{"formula": "2H-zinc selenide", "case": "S-on-Se substitution (SSe), on 1 of 18 sublattice sites", "xc": "DFT (PBEsol)", "a-axis lattice constant [Å]": 3.971, "c lattice constant [Å]": 6.524, "⟨d⟩ from the doped site to its 4 NNs [Å]": 2.347, "volume change per atom [%]": -0.844}
{"formula": "CuAu-ordered AlAs₂Ga", "case": "Ge-on-As substitution (GeAs), on 1 of 16 sublattice sites", "xc": "DFT-LDA", "a-axis lattice constant [Å]": 3.989, "c lattice constant [Å]": 5.634, "⟨d⟩ from the doped site to its 4 NNs [Å]": 2.415, "volume change per atom [%]": 0.238}
{"formula": "Co₄Fe₅Pt", "sg": "P4/mmm, tetragonal", "xc": "DFT (PBEsol)", "a-axis lattice constant [Å]": 2.752, "c lattice constant [Å]": 15.11}
{"formula": "SnGeS2Se2", "case": "sheet", "xc": "DFT (PBE)", "a-axis lattice constant [Å]": 3.667, "mean nearest-neighbor separation [Å]": 2.537, "thickness d from the bottommost to the topmost atom [Å]": 3.024, "mean bond length at the Sn site for 6-fold coordination [Å]": 2.648, "mean bond length at the Ge site for 6-fold coordination [Å]": 2.541}
{"formula": "Fe₃Ni₅Pt₄", "sg": "P2/m, monoclinic", "xc": "DFT (PBEsol)", "a-axis lattice constant [Å]": 5.302, "b lattice parameter [Å]": 3.568, "c lattice constant [Å]": 8.291}
{"formula": "HfO₈Si₂Zr", "sg": "I4̄, tetragonal", "case": "Ge-on-Si substitution (GeSi) (site 1 of 2), on 1 of 4 sublattice sites", "xc": "DFT (PBE)", "a-axis lattice constant [Å]": 4.796, "c lattice constant [Å]": 10.59, "⟨d⟩ from the doped site to its 4 NNs [Å]": 1.777, "volume change per atom [%]": 1.735}
{"formula": "CoAgAl", "sg": "P3m1", "case": "Cd substituting for Ag, 1 in 9", "xc": "DFT (PBEsol)", "a-axis lattice constant [Å]": 2.773, "c lattice constant [Å]": 6.316, "⟨d⟩ from the doped site to its 12 NNs [Å]": 2.851, "volume change per atom [%]": 1.337}
{"formula": "Ge₄SSe₂Te", "sg": "Pm, monoclinic", "xc": "r2SCAN+rVV10", "a-axis lattice constant [Å]": 4.581, "b lattice parameter [Å]": 3.843, "c lattice constant [Å]": 11.09}
{"formula": "Ga₂SeTe", "sg": "P3m1, trigonal", "xc": "PBE+D3(BJ)", "a-axis lattice constant [Å]": 3.940, "c lattice constant [Å]": 16.16, "ρ [g cm⁻³]": 5.290, "mean nearest-neighbor separation [Å]": 2.517, "average spacing between neighboring layers [Å]": 8.079}
{"formula": "CNZr₂", "sg": "R3̄m, rhombohedral", "case": "P-on-N substitution (PN), on 1 of 7 sublattice sites", "xc": "DFT (PBEsol)", "a-axis lattice constant [Å]": 3.300, "c lattice constant [Å]": 16.19, "⟨d⟩ from the doped site to its 6 NNs [Å]": 2.464, "volume change per atom [%]": 3.460}
{"formula": "InO₇ScSi₂", "sg": "C2, monoclinic", "xc": "DFT (PBE)", "a-axis lattice constant [Å]": 6.646, "b lattice parameter [Å]": 8.661, "c lattice constant [Å]": 4.749, "ρ [g cm⁻³]": 4.089, "mean nearest-neighbor separation [Å]": 1.728, "cell angle beta (conventional cell) [°]": 103.0}
{"formula": "OICl", "sg": "R-3", "case": "F substituting for O, 1 in 12", "xc": "DFT (PBEsol)", "a-axis lattice constant [Å]": 16.01, "c lattice constant [Å]": 6.503, "average distance from the dopant atom to the nearest neighboring atom [Å]": 2.315, "volume change per atom [%]": 3.817}
{"formula": "As₂Ga₅Sb₃", "sg": "R3m, rhombohedral", "case": "Ge-on-Ga substitution (GeGa) (site 4 of 5), x_Ge = 6.67%", "xc": "r2SCAN meta-GGA", "a-axis lattice constant [Å]": 4.228, "c lattice constant [Å]": 51.80, "⟨d⟩ from the doped site to its 4 NNs [Å]": 2.616, "volume change per atom [%]": 1.021}
{"formula": "GeSe₂Sn", "sg": "Pmn2₁, orthorhombic", "xc": "rev-vdW-DF2", "a-axis lattice constant [Å]": 4.032, "b lattice parameter [Å]": 11.30, "c lattice constant [Å]": 4.464}
{"formula": "CNNbTa", "sg": "R3m, rhombohedral", "case": "O-on-N substitution (ON), x_O = 25%", "xc": "DFT (PBEsol)", "a-axis lattice constant [Å]": 3.133, "c lattice constant [Å]": 15.43, "⟨d⟩ from the doped site to its 6 NNs [Å]": 2.327, "volume change per atom [%]": 0.884}
{"formula": "barium titanate", "sg": "Amm2, orthorhombic", "case": "ε_biaxial = +2.4%, strain plane (001)", "observed": "BaTiO3 (Amm2): a = 3.99, b = 5.669, c = 5.682 Å (diffraction, on the paper's own axes)", "xc": "DFT-LDA", "a-axis lattice constant [Å]": 4.017, "b lattice parameter [Å]": 5.722, "c lattice constant [Å]": 5.533}
{"formula": "TiS", "sg": "P63/mmc", "observed": "a = 3.28, c = 6.421 Å (NiAs type), density = 4.46 g/cm³", "xc": "DFT (PBEsol)", "a-axis lattice constant [Å]": 3.207, "c lattice constant [Å]": 6.412, "ρ [g cm⁻³]": 4.648, "mean nearest-neighbor separation [Å]": 2.449, "minimum distance between any two atoms [Å]": 2.449}
{"formula": "InAlO3", "sg": "R-3", "xc": "r2SCAN meta-GGA", "a-axis lattice constant [Å]": 5.098, "c lattice constant [Å]": 14.03}
{"formula": "NbWSe2S2", "sg": "P3m1", "xc": "PBE+D3(BJ)", "a-axis lattice constant [Å]": 3.287, "c lattice constant [Å]": 12.34}
{"formula": "Cu₅Mg₃", "sg": "C222, orthorhombic", "xc": "DFT (PBEsol)", "a-axis lattice constant [Å]": 5.282, "b lattice parameter [Å]": 7.897, "c lattice constant [Å]": 5.324}
{"formula": "Al₃InO₆", "sg": "R3, rhombohedral", "xc": "DFT (PBEsol)", "a-axis lattice constant [Å]": 4.963, "c lattice constant [Å]": 13.32, "ρ [g cm⁻³]": 5.116, "mean nearest-neighbor separation [Å]": 1.898, "mean bond length at the Al site for 6-fold coordination [Å]": 1.935}
{"formula": "Ge₃N₈Si₃", "sg": "Pm, monoclinic", "case": "Ga-on-Ge substitution (GaGe) (site 3 of 3), on 1 of 6 sublattice sites", "xc": "DFT (PBEsol)", "a-axis lattice constant [Å]": 7.838, "b lattice parameter [Å]": 2.994, "c lattice constant [Å]": 7.871, "⟨d⟩ from the doped site to its 4 NNs [Å]": 1.876, "volume change per atom [%]": 0.838}
{"formula": "Hf₃O₈Zr", "sg": "P4̄m2, tetragonal", "case": "Ti-on-Zr substitution (TiZr), on 1 of 4 sublattice sites", "xc": "DFT (PBE)", "a-axis lattice constant [Å]": 3.589, "c lattice constant [Å]": 10.46, "⟨d⟩ from the doped site to its 4 NNs [Å]": 1.892, "volume change per atom [%]": -0.636}
{"formula": "AsP₃Th₄", "sg": "Im3̄m, cubic", "case": "Ge-on-As substitution (GeAs), on 1 of 4 sublattice sites", "xc": "r2SCAN meta-GGA", "a-axis lattice constant [Å]": 7.165, "⟨d⟩ from the doped site to its 8 NNs [Å]": 3.090, "volume change per atom [%]": 0.147}